First-principles data

PET-OMAD-S (machine-learned potential) run on AgAlTe2 (R-3m) finished: mean atomic volume = 23.8 Å³ per atom [measured: AgAlTe2 (I-42d): volume = 29.31 Å³/atom (diffraction)]
PBEsol run on cubic SrTiO3 (Pm-3m) finished: mean atomic volume = 11.9 Å³ per atom [measured: volume = 11.91 Å³/atom (diffraction)]
r²SCAN run on zinc blende beryllium monosulfide (F-43m) finished: mean atomic volume = 14.4 Å³ per atom
PBE run on ZnIn (P-6m2) finished: mean atomic volume = 22.3 Å³ per atom
MACE-MPA-0+D3(BJ) (machine-learned potential) run on WMoSe2Te2 (P3m1) finished: mean atomic volume = 22.5 Å³ per atom
PET-OMat-S (machine-learned potential) run on FeMnNi3Pd3 (Amm2), biaxially strained by -1.5% in the (001) plane finished: mean atomic volume = 12.9 Å³ per atom
EAM (force field) run on L10 FeNi (P4/mmm), external pressure of 6 GPa finished: mean atomic volume = 10.1 Å³ per atom [measured: FeNi (P4/mmm) at ambient pressure: volume = 11.49 Å³/atom (diffraction)]
MACE-MPA-0 (machine-learned potential) run on ordered Ni2Ge0.5Si0.5 (C2/m) finished: mean atomic volume = 11.4 Å³ per atom
PBEsol run on ordered SnS0.5Se0.5 (P4/mmm), uniaxially strained by +0.8% along [100] finished: mean atomic volume = 25.0 Å³ per atom
PET-OMat-S (machine-learned potential) run on wurtzite GaAs (P63mc) finished: mean atomic volume = 23.8 Å³ per atom [measured: GaAs (F-43m): volume = 22.59 Å³/atom (diffraction)]
PBEsol run on BLiO4Si (I-4) finished: mean atomic volume = 9.5 Å³ per atom [measured: volume = 9.29 Å³/atom (diffraction)]
PBEsol run on ordered Sr0.5Ca0.5 (R-3m) finished: mean atomic volume = 46.0 Å³ per atom
MACE-MPA-0+D3(BJ) (machine-learned potential) run on cubic CsO4Cl (F-43m), -1% uniaxial strain along [110] finished: mean atomic volume = 21.0 Å³ per atom [measured: unstrained CsO4Cl (F-43m): volume = 21.01 Å³/atom (diffraction)]
PBEsol run on MgCdZn2Se4 (Amm2) finished: mean atomic volume = 26.1 Å³ per atom
SevenNet-0 (machine-learned potential) run on AgCo2Cu (R3m), biaxially strained by -1% in the (0001) plane finished: mean atomic volume = 12.8 Å³ per atom
PET-OMat-S (machine-learned potential) run on ordered Zr0.5Ti0.5Ge (Amm2), uniaxially strained by +1.5% along [100] finished: mean atomic volume = 17.8 Å³ per atom
LDA run on TaS (tantalum monosulfide) (P6_3/mmc) finished: mean atomic volume = 14.7 Å³ per atom
optB88-vdW run on InLiLu4S8 (F-43m) finished: mean atomic volume = 24.0 Å³ per atom
PBEsol run on ordered Ge0.25Si0.75 (C2/m), external pressure of 4 GPa finished: mean atomic volume = 19.9 Å³ per atom
PBE run on Co3GeSi2W3 (P-62m) finished: mean atomic volume = 13.1 Å³ per atom
PBEsol run on CoNiPd2 (Fm-3m), external pressure of 6 GPa finished: mean atomic volume = 12.5 Å³ per atom
LDA run on SnGeSiS6 (Cc), at 1 GPa finished: mean atomic volume = 21.7 Å³ per atom
r2SCAN+D3(BJ) run on Hf2S3Se3Ti (Cm), biaxially strained by -1.5% in the (001) plane finished: mean atomic volume = 22.1 Å³ per atom
PBE run on MnSiTm (Pnma) finished: mean atomic volume = 17.8 Å³ per atom